Calculated properties

Task: estimate the LDA result for RbLaSi<sub>4</sub> (Pmmm, No. 47).
Answer: density of states within about 0.2 eV of the Fermi level 0.326 states/eV per atom

Q: What does LDA give for WMoTe4 (Pmmn) (+0.75% uniaxial strain along [001])?
A: The hole mass (harmonic mean over directions) is 1.263 m_e.

Task: estimate the r2SCAN result for CsBa<sub>2</sub>V<sub>3</sub>O<sub>10</sub> (P4/mmm, No. 123).
Answer: net moment 0.00 μB/atom

Q: What does Tersoff (force field) give for ordered Si<sub>0.5</sub>Ge<sub>0.5</sub> (R3, No. 146) (remark: doubtful: it relaxed to a cell whose proportions differ from the given one's by over 8%)?
A: The shear modulus (Hill average) is 46.00 GPa, the Young's modulus (Hill average) is 117.7 GPa, the elastic constant C11 is 147.7 GPa, the elastic constant C12 is 58.46 GPa, the elastic constant C13 is 43.95 GPa and the elastic constant C33 is 220.4 GPa.

Task: estimate the PET-OMAD-S (machine-learned potential) result for orthorhombic MgGeN2 (Pna21) (-2.25% biaxial strain in the (001) plane, other dimensions held).
Answer: energy relative to the unstrained cell 14.79 meV/atom and mean in-plane stress, positive in tension -9.393 GPa

Q: What does PBE give for Cd4S3Se (P3m1) (at 2 GPa)?
A: The change in volume is -3.563 %.

Task: estimate the WC result for PtOS (P4/nmm, No. 129).
Answer: lowest optical phonon at the zone centre (negative if imaginary) -345.2 cm⁻¹

Task: estimate the PBEsol result for ordered Hf<sub>0.5</sub>Zr<sub>0.5</sub>N (P4/mmm, No. 123) (+1% isotropic strain within the (001) plane).
Answer: lowest optical phonon at the zone centre (negative if imaginary) 173.2 cm⁻¹

Q: What does PBEsol give for LiNbO<sub>3</sub> (LN) (Pna2<sub>1</sub>, No. 33) (+1.2% isotropic strain within the (001) plane)?
A: The calculated band gap is 2.99 eV.
In experiments on unstrained LiNbO3 (R3c), the optical gap is 3.83 eV (optical absorption).

Q: What does r2SCAN+rVV10 give for SbB<sub>7</sub>N<sub>8</sub> (P-6m2, No. 187)?
A: The calculated band gap is 0.00 eV.

Task: estimate the PBE result for Hf<sub>2</sub>VCN<sub>2</sub> (P3m1, No. 156).
Answer: density 11.29 g/cm³, mean distance to the nearest neighbour 2.181 Å, lattice constant a 3.175 Å, lattice constant c 7.548 Å and mean distance from the V site to its 6 nearest neighbours 2.178 Å

Task: estimate the PBEsol result for NbSiC2 (P3m1).
Answer: volume 12.2 Å³/atom